Calculated properties

| compound | space group | system | functional | remark | result | experiment |
|---|---|---|---|---|---|---|
| NbTa3 | P4/mmm | - | DFT-r2SCAN | - | Debye characteristic temperature from elastic data 255.3 K | Nb0.25Ta0.75 (alloy, Im-3m): Debye temperature 260 K |
| Si2As2O | Cmc21 | - | PET-MAD-S 1.6 (machine-learned potential) | - | compression modulus 34 GPa | - |
| InAl$_2$NAs$_2$ | I$\bar{4}$m2 | under biaxial strain of +2% in the (001) plane | DFT-r2SCAN | - | calculated VBM–CBM gap 0.29 eV | - |
| galena (lead(II) sulfide) | - | - | DFT-r2SCAN | - | cell volume per atom 26.7 Å3/atom | volume 25.91 Å³/atom (150 K, diffraction) |
| hexagonal H$_2$CdO$_2$ | - | under biaxial strain of -1.6% in the (0001) plane | PBE+D3(BJ) | - | c$_{13}$ 25.15 GPa; c$_{33}$ 59.04 GPa; c$_{44}$ 17.40 GPa; E(ε) − E(0) 2.420 meV per atom; average in-plane normal stress (+ tensile, − compressive) -2.354 GPa; ν (Hill average) 0.305 | - |
| wurtzite SiGe | P63mc | -1.6% biaxial strain in the (0001) plane | DFT-PBEsol | - | cell volume per atom 20.6 Å3/atom | - |
| NaGe$_3$ | Pm$\bar{3}$m | - | DFT-PBEsol | doubtful | density of states within about 0.2 eV of the Fermi energy 0.377 states/eV per atom; mean magnitude of the group velocity on the Fermi surface 7.334 10⁵ m/s | - |
| TiAgCuRu | P4mm | - | DFT-PBEsol | without LO-TO splitting | highest optical phonon frequency at Γ 275 cm^-1 | - |